{"formula": "lanthanum monosulfide", "sg": "P63/mmc, hexagonal", "xc": "DFT-r2SCAN", "TD-DFT optical penetration depth δp at λ = 30.4 nm [nm]": 45.2, "TD-DFT optical penetration depth δp at λ = 58.4 nm [nm]": 10.0, "30.4 nm reflectivity calculated with time-dependent DFT [%]": 0.95, "58.4 nm reflectivity calculated with time-dependent DFT [%]": 5.9}
{"formula": "Ta3W4GeSi13", "sg": "I4mm", "xc": "r²SCAN+rVV10", "crystal density [g/cm^3]": 9.77, "signed distance to the hull of all other phases (positive above) [meV per atom]": 46, "atomization energy per atom [eV per atom]": 6.31, "total density of states (TDOS) at EF [per eV per atom]": 0.18}
{"formula": "orthorhombic strontium zirconate", "sg": "Pnma, orthorhombic", "xc": "DFT-HSE06", "theoretical minimum vertical gap between the valence and conduction bands [eV]": 5.34}
{"formula": "Ge3As2Te3", "sg": "R3m, rhombohedral", "xc": "rev-vdW-DF2", "volume per atom [Å^3/atom]": 26.0}
{"formula": "MnGa2Al2", "sg": "Pn-3m, cubic", "xc": "DFT-r2SCAN", "volume per atom [Å^3/atom]": 17.5}
{"formula": "BaGe2Te5", "sg": "R32, rhombohedral", "xc": "r²SCAN+rVV10", "crystal density [g/cm^3]": 5.14, "signed distance to the hull of all other phases (positive above) [meV per atom]": 73, "atomization energy per atom [eV per atom]": 3.36}
{"formula": "tetragonal BaTiO3", "sg": "P4mm", "xc": "DFT-r2SCAN", "crystal density [g/cm^3]": 5.97, "signed distance to the hull of all other phases (positive above) [meV per atom]": -38, "atomization energy per atom [eV per atom]": 6.44, "lab value": "density = 6.01 g/cm³ (ceramic, sintered, made by direct writing, near full density)"}
{"formula": "Li4Al2Ti5Nb4O25", "sg": "P1, triclinic", "case": "without spin polarization", "xc": "DFT-r2SCAN", "crystal density [g/cm^3]": 3.90, "atomization energy per atom [eV per atom]": 6.32}
{"formula": "Pt2TiO6", "sg": "Pbcn, orthorhombic", "xc": "r²SCAN+U", "modulus of rigidity [GPa]": 101, "Young's modulus E [GPa]": 265}
{"formula": "LaMg2Pd", "sg": "Cmcm, orthorhombic", "xc": "DFT-r2SCAN", "volume per atom [Å^3/atom]": 23.8}
{"formula": "GeV2O6", "sg": "C2/m, monoclinic", "xc": "r²SCAN+U", "volume per atom [Å^3/atom]": 10.1}
{"formula": "Li8Ti3TaN8", "sg": "P-3m1, trigonal", "xc": "DFT-r2SCAN", "volume per atom [Å^3/atom]": 8.9}
{"formula": "HfCoAl2", "sg": "Cmcm, orthorhombic", "xc": "DFT-r2SCAN", "net magnetization [μB/atom]": 0.00}
{"formula": "Sc6Fe16Ga7", "sg": "Fm-3m, cubic", "xc": "DFT-r2SCAN", "bulk modulus [GPa]": 118}
{"formula": "Sc7Hf2TaN10", "sg": "P2/m", "case": "(010) surface", "xc": "DFT-r2SCAN", "γ_surf [J/m²]": 1.52}
{"formula": "Y2CF2", "sg": "P63mc, hexagonal", "xc": "DFT-HSE06", "theoretical energy band gap [eV]": 1.69}
{"formula": "TiV11Ga3Si", "sg": "Cm, monoclinic", "xc": "DFT-PBEsol", "net magnetization [μB/atom]": 0.00}
{"formula": "Hg6Cd", "sg": "R-3, rhombohedral", "xc": "DFT (LDA)", "modulus of rigidity [GPa]": 7, "Young's modulus E [GPa]": 20}
{"formula": "KCaBrCl4", "sg": "Pna21, orthorhombic", "xc": "HSEsol", "theoretical minimum vertical gap between the valence and conduction bands [eV]": 3.58, "crystal density [g/cm^3]": 2.23}
{"formula": "BiBr3", "sg": "R-3c", "xc": "DFT-r2SCAN", "volume per atom [Å^3/atom]": 34.6, "lab value": "BiBr3 (C2/m): volume = 36.37 Å³/atom (diffraction)"}
{"formula": "Hg2TiO4", "sg": "Fddd", "xc": "r²SCAN+U", "modulus of rigidity [GPa]": 14, "Young's modulus E [GPa]": 38}
{"formula": "Tl3MoF6", "sg": "I4/m, tetragonal", "case": "wavelength: 193", "xc": "HSE06 with independent particles", "optical absorption coefficient at 193 nm (HSE06 bands) [per μm]": 62.34, "ion-clamped IPA dielectric constant computed on HSE06 bands": 3.25}
{"formula": "Mg4VO5", "sg": "I4/mmm", "xc": "r²SCAN+U", "formation energy per atom [eV per atom]": -2.85}
{"formula": "WNiB2", "sg": "Pmma, orthorhombic", "xc": "DFT-r2SCAN", "bulk modulus [GPa]": 312}